compound & space group & case & functional & result & measured \\
\hline
D022 VAl$_3$ & - & (001) in-plane biaxial strain of +3.6% & LDA & lowest optical phonon frequency at Γ (imaginary shown as negative) 209.9 1/cm & - \\
CsNaF2 & R-3m & - & revPBE & lowest optical phonon frequency at Γ (imaginary shown as negative) 85.03 1/cm & - \\
ordered Mg$_{0.5}$Zn$_{0.5}$Te & R3m & - & PBEsol & lowest optical phonon frequency at Γ (imaginary shown as negative) 39.19 1/cm & - \\
ZrS3 & P21/m & - & rVV10 & lowest optical phonon frequency at Γ (imaginary shown as negative) 76.23 1/cm & - \\
BN & - & freestanding sheet, in-plane ε$_{xx}$ = ε$_{yy}$ = +1.5% & non-SCC DFTB+LJ (tight binding) & lowest optical phonon frequency at Γ (imaginary shown as negative) 710.0 1/cm & - \\
Hf$_2$MoN$_3$ & P-3m1 & - & PET-MAD-S 1.6 (machine-learned potential) & lowest optical phonon frequency at Γ (imaginary shown as negative) 97.76 1/cm & - \\
Si$_2$CGe & Pmm2 & - & optB88-vdW & lowest optical phonon frequency at Γ (imaginary shown as negative) 166.9 1/cm & - \\
Ba2SrSO6 & Fm-3m & - & PET-MAD-S 1.6 (machine-learned potential) & lowest optical phonon frequency at Γ (imaginary shown as negative) 122.7 1/cm & - \\
IrCo$_3$Si$_4$ & R3 & [0001] axis strained uniaxially by +1% & r²SCAN & lowest optical phonon frequency at Γ (imaginary shown as negative) 142.5 1/cm & - \\
Ta2MoCN2 & No. 187 & - & PET-OMat-S (machine-learned potential) & lowest optical phonon frequency at Γ (imaginary shown as negative) 117.7 1/cm & - \\
Al4PAs2Sb & Cm & - & PBE & lowest optical phonon frequency at Γ (imaginary shown as negative) 63.40 1/cm & - \\
B20 CoSi & P213 & +1% biaxial strain in the (001) plane & PBEsol & lowest optical phonon frequency at Γ (imaginary shown as negative) 192.5 1/cm & - \\
ZrSi$_5$N$_8$ & Pm & - & PET-OMAD-S+D3(BJ) (machine-learned potential) & lowest optical phonon frequency at Γ (imaginary shown as negative) -32.44 1/cm & - \\
MgHgSe2 & R3m & - & PBEsol & lowest optical phonon frequency at Γ (imaginary shown as negative) 31.51 1/cm & - \\
2H-WSe2 & P63/mmc & +2% biaxial strain in the (0001) plane, other dimensions held & PET-OMat-S+D3(BJ) (machine-learned potential) & lowest optical phonon frequency at Γ (imaginary shown as negative) 19.52 1/cm & - \\
PtS$_2$ & P-3m1 & [1-100] axis strained uniaxially by +3% & LDA & lowest optical phonon frequency at Γ (imaginary shown as negative) 279.5 1/cm & - \\
HfTaSe$_4$ & - & freestanding sheet, in-plane ε$_{xx}$ = ε$_{yy}$ = -1.5% & PET-OMat-S (machine-learned potential) & lowest optical phonon frequency at Γ (imaginary shown as negative) 69.80 1/cm & - \\
Ge-II & - & - & MACE-MPA-0 (machine-learned potential) & lowest optical phonon frequency at Γ (imaginary shown as negative) 79.65 1/cm & - \\
GaAl$_2$B$_2$As$_5$ & Imm2 & uniaxial strain ∥ [100]: -3%, transverse dimensions constant & PBEsol & lowest optical phonon frequency at Γ (imaginary shown as negative) 57.40 1/cm & - \\
rutile SnO$_2$ & - & [001] axis strained uniaxially by +0.75% & rigid-ion Morse (force field) & lowest optical phonon frequency at Γ (imaginary shown as negative) 171.7 1/cm & - \\
TiNbSi2 & Pmmm & +3% uniaxial strain along [010] & LDA & lowest optical phonon frequency at Γ (imaginary shown as negative) -74.23 1/cm & - \\
rhombohedral LaAlO3 & R-3c & +1.6% uniaxial strain along [1-100] & LDA & lowest optical phonon frequency at Γ (imaginary shown as negative) 45.66 1/cm; ε$_∞$ (isotropic average) 4.733; n$_∞$ (orientational average) 2.176 & unstrained LaAlO3 (R-3c): refractive index = 2 (at 1240 nm, spectroscopic ellipsometry); unstrained LaAlO3 (perovskite, R-3c): electronic permittivity = 4.51 (single crystal, FTIR reflectivity with factorized TO-LO fit) \\
trigonal Te & P3121 & +2% biaxial strain in the (0001) plane, other dimensions held & r2SCAN+D4 & lowest optical phonon frequency at Γ (imaginary shown as negative) 82.29 1/cm & - \\
Al3N2P & P3m1 & - & MACE-MPA-0 (machine-learned potential) & lowest optical phonon frequency at Γ (imaginary shown as negative) 122.8 1/cm & - \\
IrCu$_5$ & R-3m & - & MACE-MPA-0 (machine-learned potential) & lowest optical phonon frequency at Γ (imaginary shown as negative) -85.98 1/cm & - \\
MnCo$_2$ & P-3m1 & under an applied pressure of 2.5 GPa & MEAM (force field) & lowest optical phonon frequency at Γ (imaginary shown as negative) 110.3 1/cm & - \\
orthorhombic Ca$_2$Si & - & [010] axis strained uniaxially by -3% & WC & lowest optical phonon frequency at Γ (imaginary shown as negative) 93.68 1/cm & - \\
2H-SiC & P6$_3$mc & - & optB88-vdW & lowest optical phonon frequency at Γ (imaginary shown as negative) 261.0 1/cm & - \\
ordered Ga$_{0.25}$Al$_{0.75}$N & P3m1 & [0001] axis strained uniaxially by +0.8% & PET-MAD-S 1.6+D3(BJ) (machine-learned potential) & lowest optical phonon frequency at Γ (imaginary shown as negative) 135.2 1/cm & - \\
ordered Cd$_{0.8}$Hg$_{0.2}$Se & R3m & - & Stillinger-Weber (force field) & lowest optical phonon frequency at Γ (imaginary shown as negative) 35.14 1/cm & - \\
MoNiGe$_4$ & R-3m & - & PET-OMat-S (machine-learned potential) & lowest optical phonon frequency at Γ (imaginary shown as negative) 85.04 1/cm & - \\
berndtite (SnS$_2$) & P-3m1 & +3% biaxial (0001) strain at constant perpendicular cell length & PBEsol+D3(BJ) & lowest optical phonon frequency at Γ (imaginary shown as negative) 195.2 1/cm & - \\